First-principles data

BiTaP2O10 [Pm], on the lattice of TaBiV2O10 by DFT (PBEsol) (remark: doubtful) → density of states within about 0.4 eV of the Fermi level 0.327 states/eV per atom
4H-ZnS [P63mc], started as P63mc (form 1) by DFT (r2SCAN) (remark: doubtful: it includes the strain energy of another functional's geometry) → energy relative to the wurtzite structure -1.11 meV/atom
TiZr2SiO8 [Cmmm] by DFT (r2SCAN) → hole mass (harmonic mean over directions) 1.979 m_e, shear modulus (Hill average) 119.6 GPa, Young's modulus (Hill average) 307.7 GPa
ZnSnO3 (zinc tin oxide) [R32] by SevenNet-0 (machine-learned potential) → shear modulus (Hill average) 40.39 GPa, Young's modulus (Hill average) 111.4 GPa, elastic constant C11 234.9 GPa, elastic constant C12 144.2 GPa, elastic constant C13 102.5 GPa, elastic constant C33 220.1 GPa
fluorite-type LuH2 [Fm-3m], -0.75% biaxial strain in the (110) plane by DFT (LDA) → density of states within about 0.2 eV of the Fermi level 0.192 states/eV per atom, mean Fermi velocity 7.123 10⁵ m/s, energy relative to the unstrained cell 0.800 meV/atom, mean in-plane stress, positive in tension -1.694 GPa
Cu4AlSi (copper aluminum silicide) [P-6m2] by DFT (PBEsol) → computed band gap 0.0 eV
B1 InN by CHGNet 0.3.0 (machine-learned potential) → volume 13 Å³ per atom [measured: InN (P63mc): volume = 15.39 Å³/atom (diffraction)]
Li2MnCoAs2 (lithium manganese cobalt arsenide) [P-4m2], -1.2% biaxial strain in the (001) plane by revTPSS (remark: doubtful) → density of states within about 0.2 eV of the Fermi level 0.463 states/eV per atom, spin polarisation near the Fermi level 18.94 %, largest spin moment on one atom 2.895 μB